First-principles data

Mn6NiAs2 (space group P-62m); DFT (PBEsol) (remark: doubtful); volumetric mass density 7.738 g/cm^3; mean NN distance 2.365 angstrom; unit cell dimension a 6.206 angstrom; c lattice constant 3.462 angstrom; d_avg (Mn site to first-shell neighbours) 2.640 angstrom
C9H4Cl3IO (space group P-1), at 1.5 GPa; DFT (LDA); calculated min. direct gap 3.304 eV
Sc2InGaO6 (space group R-3, #148), R-3 order with 67% unlike pairs; DFT (PBEsol); mean atomic volume 12.1 Å^3/atom
ZnSiO3 ilmenite, -1% biaxial strain in the (10-10) plane; hybrid DFT (HSE06); mean atomic volume 8.9 Å^3/atom [experiment: unstrained ZnSiO3 (C2/c): volume = 11.05 Å³/atom (diffraction)]
Hf5ZrSe8 (space group P1), +1% uniaxial strain along [001], other dimensions held; DFT (r2SCAN); N(E) within ~0.4 eV of EF 0.458 states/eV per atom; E_strained − E_unstrained 1.076 meV per atom; σ_uniaxial (tensile > 0) 1.583 GPa
MgHgSi2P4 (space group I-4, #82); hybrid DFT (HSE06) (remark: doubtful: it includes the strain energy of another functional's geometry); heat of formation -0.32 eV/atom
MnCo2PtNi4 (space group P4/mmm, #123); DFT (PBEsol); mean atomic volume 11.2 Å^3/atom
SbS2 (space group C2/m, #12), started as C2; PET-OMAD-S (machine-learned potential) (remark: doubtful: it includes the strain energy of another functional's geometry); heat of formation -0.24 eV/atom